Computed values

Tersoff (force field) run on BeO (P42/mnm), +1.2% biaxial strain in the (001) plane finished: mean atomic volume = 8.1 Å³/atom [measured: unstrained BeO (P42/mnm): volume = 6.97 Å³/atom (diffraction)]
GFN1-xTB (tight binding) run on SiC (Cmmm), at 8 GPa finished: mean atomic volume = 14.3 Å³/atom [measured: SiC (R3m) at ambient pressure: volume = 10.33 Å³/atom (diffraction)]
r2SCAN run on SrAl2P2 (R-3m) finished: mean atomic volume = 22.8 Å³/atom
PBEsol run on Zr3GeO8 (I-42m), +2% biaxial strain in the (110) plane finished: mean atomic volume = 11.1 Å³/atom [measured: unstrained Zr3GeO8 (I-42m): volume = 10.91 Å³/atom (diffraction)]
TM run on Pd3TeSe (R3) finished: mean atomic volume = 19.5 Å³/atom
r²SCAN+SOC run on ZnInGaHfN4 (Pm) finished: mean atomic volume = 13.5 Å³/atom
PET-OMat-S (machine-learned potential) run on In2Al2NSb3 (Pmm2) finished: mean atomic volume = 26.4 Å³/atom
r²SCAN+D3(BJ)+SOC run on Ba2LaTaO6 (C2/m), at 10 GPa finished: mean atomic volume = 15.0 Å³/atom